GGA-PBEsol run on NaTl-type LiGa (remark: without LO-TO splitting) finished: maximum zone-center phonon frequency (no LO-TO splitting) = 366 1/cm
GGA-PBEsol run on YTlTe2 (R-3m) (remark: without LO-TO splitting) finished: maximum zone-center phonon frequency (no LO-TO splitting) = 175 1/cm
GGA-PBEsol run on hcp Re (P63/mmc), at 8 GPa (remark: without LO-TO splitting) finished: maximum zone-center phonon frequency (no LO-TO splitting) = 119 1/cm
r²SCAN run on TiRhAl2 (P4/mmm), constrained to the TiAgAl2 lattice (remark: without LO-TO splitting) finished: maximum zone-center phonon frequency (no LO-TO splitting) = 359 1/cm
GGA-PBE run on ZnSe, +2.4% (001) biaxial strain, out-of-plane dimension fixed (remark: without LO-TO splitting) finished: maximum zone-center phonon frequency (no LO-TO splitting) = 200 1/cm; vs experiment: unstrained ZnSe (zinc blende, F-43m): highest zone-centre phonon = 205 cm⁻¹ (powder, 300 K, Raman scattering)
GGA-PBEsol run on Cu2RhAg (P3m1) (remark: without LO-TO splitting) finished: maximum zone-center phonon frequency (no LO-TO splitting) = 254 1/cm
GGA-PBEsol run on alpha-B (R-3m), -3% biaxial strain parallel to (0001) (remark: without LO-TO splitting) finished: maximum zone-center phonon frequency (no LO-TO splitting) = 1223 1/cm
PET-MAD-S 1.6 (machine-learned potential) run on K2PdF4 (P4/mmm) (remark: without LO-TO splitting) finished: maximum zone-center phonon frequency (no LO-TO splitting) = 524 1/cm
PET-MAD-S 1.6 (machine-learned potential) run on CsCl-type ZrRu, -1.5% biaxial strain parallel to (001) (remark: without LO-TO splitting) finished: maximum zone-center phonon frequency (no LO-TO splitting) = 179 1/cm
GGA-PBEsol run on beta-Sn (I41/amd) (remark: without LO-TO splitting) finished: maximum zone-center phonon frequency (no LO-TO splitting) = 131 1/cm; vs experiment: highest zone-centre phonon = 126.6 cm⁻¹ (β-Sn, Γ5 mode, zero-pressure value of fit to pressure data, Raman spectroscopy)
PET-MAD-S 1.6+D3(BJ) (machine-learned potential) run on TiSiC2 (R3m) (remark: without LO-TO splitting) finished: maximum zone-center phonon frequency (no LO-TO splitting) = 799 1/cm
GGA-PBEsol run on ScAl2N3 (P3m1) (remark: without LO-TO splitting) finished: maximum zone-center phonon frequency (no LO-TO splitting) = 765 1/cm